First-principles data

Measurements on unstrained Sc2O3 (Ia-3) find a volume of 11.92 Å³/atom (diffraction). At the DFT (PBEsol) level, Sc2O3 (space group R-3c) (-1% uniaxial strain along [0001]) shows a cell volume per atom of 12 Å³ per atom. According to PW91, cubic MnFeCo$_6$ (space group Fm-3m) has an electronic density of states near the Fermi level (within about 0.2 eV) of 1.589 states/eV per atom, a spin polarization around the Fermi energy of -16.59 % and a largest local magnetic moment (spin contribution) of 2.511 μ_B. At the PET-OMat-S+D3(BJ) (machine-learned potential) level, monoclinic ordered Zr$_{0.5}$Ti$_{0.5}$O$_2$ (space group Cm) (+3% isotropic strain within the (001) plane) (remark: doubtful) shows a strain-induced change in total energy of 15.80 meV atom⁻¹ and a mean in-plane stress (negative in compression) of 6.222 GPa. At the Stillinger-Weber (force field) level, CdZn3STe3 (space group Pm) (remark: without LO-TO splitting) shows an ω$_{max}$(Γ) of 414 cm^-1. At the DFT (PBE) level, a sheet of GeSc2Te4 (+2.4% uniaxial strain along a shortest lattice vector, other dimensions held) shows a calculated VBM–CBM gap of 0.8 eV. According to DFT (PBEsol), HfNb2CN2 (space group P3m1) has an electronic density of states near the Fermi level (within about 0.2 eV) of 0.393 states/eV per atom. At the rev-vdW-DF2 level, rhombohedral VGe$_2$Sb (space group R3m) shows an enthalpy of formation of 0.2 eV per atom. According to rev-vdW-DF2, rhombohedral SrPbSbI (space group R3m) has an enthalpy of formation of -1.0 eV per atom.